Simulation summary

Formula & Symmetry & System & Method & Remark & Result & measured \\
\hline
B20 MnSi & - & - & DFT (PBEsol) & - & density of states within about 0.2 eV of the Fermi level 0.673 states/eV per atom; spin polarisation near the Fermi level -38.55 %; largest spin moment on one atom 0.924 μB & ordered moment 0.4 μB (B20, for Mn, approximate, low-temperature helical phase) \\
L12 Pt3Zn & Pm-3m & - & PET-OMat-S (machine-learned potential) & - & volume 15 Å³ per atom & volume 14.75 Å³/atom (diffraction) \\
NiSi & Pmmn & +2.4% biaxial strain in the (010) plane & DFT (PBEsol) & - & volume 11 Å³ per atom & unstrained NiSi (Pnma): volume 12.15 Å³/atom (diffraction) \\
Cd4 Se7 Zn3 & Imm2 & - & PET-OMAD-S+D3(BJ) (machine-learned potential) & - & energy of formation -0.5 eV per atom & - \\
WP2 & Pa-3 & - & MACE-MPA-0 (machine-learned potential) & - & energy relative to the C2/m structure 581.8 meV/atom & - \\
TaNb2N3 & P-3m1 & - & SevenNet-0 (machine-learned potential) & - & volume 11 Å³ per atom & - \\
Se5 Te3 W4 & P3m1 & - & PBE+D3(BJ) & - & energy of formation -0.3 eV per atom & - \\
Ti2NBr & P-6m2 & +1% biaxial strain in the (0001) plane & DFT (PBEsol) & - & lattice constant a 3.096 Å; lattice constant c 6.439 Å; density 5.892 g/cm³; mean distance to the nearest neighbour 2.304 Å; shortest distance from Br to its first shell of neighbours 2.652 Å; longest distance from Br to its first shell of neighbours 2.652 Å & - \\
Re1 S1 Te1 & P$\bar{6}$m2 & pressure: 8 GPa & r2SCAN+rVV10 & - & net moment 0.1 μB per atom & - \\
Ag3 Br2 F1 & P$\bar{3}$m1 & - & SevenNet-0 (machine-learned potential) & - & shear modulus (Hill average) 5.87 GPa; Young's modulus (Hill average) 16.90 GPa; elastic constant C11 59.98 GPa; elastic constant C12 47.90 GPa; elastic constant C13 43.36 GPa; elastic constant C33 47.54 GPa & - \\
Co1 Ni1 O2 & P2/m & - & DFT (PBE) & doubtful & density of states within about 0.4 eV of the Fermi level 0.831 states/eV per atom & - \\
Cr1 Si1 Zn1 & C2 & - & SevenNet-l3i5 (machine-learned potential) & - & volume 13 Å³ per atom & - \\